monoclinic Pb2CdSn3S6 in C2/m, -3% strain along [100], no Poisson relaxation
functional: GGA-PBEsol
remark: doubtful: the gap is so narrow that the bands may be crossed or inverted
calculated band gap: 0.03 eV

LiNbRuGe in F-43m
functional: r²SCAN
remark: without LO-TO splitting
highest zone-center phonon frequency: 443 cm-1

tetragonal K2LiScBr6 in P4/mbm
functional: r²SCAN
formation energy: -2.01 eV/atom

monoclinic W2VS3Se3 in Cm
functional: PBEsol+DMFT
largest lasting moment of a d shell in the paramagnet: 0.342 μB
largest instantaneous moment of a d shell: 1.818 μB
mass enhancement of the quasiparticles: 1.238

orthorhombic HRhS2 in Pmn21
functional: HLE16
hole mass (harmonic mean over directions): 1.162 m_e

27H-SiC in P3m1, +1% biaxial strain in the (0001) plane
functional: r²SCAN
volume: 10.5 Å³/atom
observed: unstrained SiC (R3m): volume = 10.36 Å³/atom (diffraction)

trigonal TiTaNb in P3m1
functional: GGA-PBEsol
formation energy: 0.02 eV/atom

monoclinic CuAgMgSiSe2Te2 in C2
functional: r²SCAN
mean electron effective mass: 0.15 m_e

trigonal WHfSSe2Te in P3m1
functional: rev-vdW-DF2
volume: 23.1 Å³/atom

rhombohedral Eu3Bi2 in R-3c
functional: MACE-MPA-0 (machine-learned potential)
remark: doubtful: it relaxed to a cell whose proportions differ from the given one's by over 8%
bulk modulus: 28 GPa

hexagonal Ca3PdGa3Ge2 in P-62m, under biaxial strain of +3% in the (0001) plane, other dimensions fixed
functional: LDA
density of states within about 0.2 eV of the Fermi level: 0.342 states/eV per atom

triclinic Sr2LaRuO6 in P-1
functional: r²SCAN
largest spin moment on one atom: 2.120 μB
median energy of the optical transitions: 6.525 eV